Experiment gives LiCrGe2O6 (P21/c) a = 9.792, b = 8.715, c = 5.335 Å (monoclinic pyroxene, low-temperature, 2 K, neutron powder diffraction, on the paper's own axes). Calculations on LiCrGe$_{2}$O$_{6}$ pyroxene with SCAN yield an a-axis lattice constant of 9.530 Å, a cell parameter along the b axis of 8.729 Å, a c-axis lattice parameter of 5.337 Å and an angle β between lattice vectors a and c of 103.06 degrees.